monoclinic CaBiBS₄ (space group C2/m) / DFT-r2SCAN / total (electronic + ionic) dielectric constant: 28.2
rhombohedral BaZrS₃ (barium zirconium sulfide) (space group R3̄c) / DFT-PBEsol (remark: doubtful) / total (electronic + ionic) dielectric constant: 114.3; vs measured: BaZrS3 (distorted perovskite (GdFeO3 type), Pnma): static permittivity 80 (single crystal, impedance spectroscopy)
monoclinic ordered MgSiP₀.₅Sb₀.₅As (space group C2) / DFT-r2SCAN (remark: doubtful) / total (electronic + ionic) dielectric constant: 11.4
CsCu3SSe (space group P3m1) / DFT-r2SCAN / total (electronic + ionic) dielectric constant: 6.6
trigonal CsAgPbF₆ (space group P312) / DFT-r2SCAN / total (electronic + ionic) dielectric constant: 6.3
2H-ScCuO₂, -3% uniaxial strain along [1-100], other dimensions held / DFT-PBEsol / total (electronic + ionic) dielectric constant: 12.9
tetragonal ordered Sc₀.₅Al₀.₅N (space group I4₁/amd) / DFT-PBEsol (remark: doubtful) / total (electronic + ionic) dielectric constant: 73.1
scheelite-type hafnium germanate / r2SCAN+D3(BJ)-ATM / total (electronic + ionic) dielectric constant: 16.1